LaZn (Pm-3m): calculated and measured properties

Formation energy: measured: -59.99 kJ/mol, or -0.3109 eV/atom (formation enthalpy, powder, 298 K, solution calorimetry in liquid tin); -60 kJ/mol, or -0.311 eV per atom (formation enthalpy, give or take 0.053, at 298 K, by solution calorimetry in tin) | calculated: revTPSS -0.269 eV/atom; PET-OMAD-S (machine-learned potential) -0.352 eV/atom; r²SCAN -0.333 eV/atom; vdW-DF-C09 -0.292 eV/atom; LDA -0.272 eV/atom; r²SCAN+rVV10 -0.326 eV/atom; GGA-PBEsol -0.283 eV/atom; SevenNet-l3i5 (machine-learned potential) -0.33 eV/atom; WC -0.205 eV/atom; GGA-PBE -0.311 eV/atom